With HSE, we obtain for CaCdO2 in P4/mmm a calculated direct band gap of 2.79 eV. In experiments on Cd0.5Ca0.5O (alloy, Fm-3m), the optical gap is 2.83 eV.

Calculations on Sn₂InBr₅ in I4/mcm, No. 140 with HSE yield a calculated direct band gap of 2.92 eV.

With r²SCAN, we obtain for CuGa2Ge2P5 in C2 a calculated direct band gap of 1.39 eV.

Calculations on HgSiO₂ in Fd3̄m, No. 227 with r²SCAN yield a calculated direct band gap of 2.27 eV.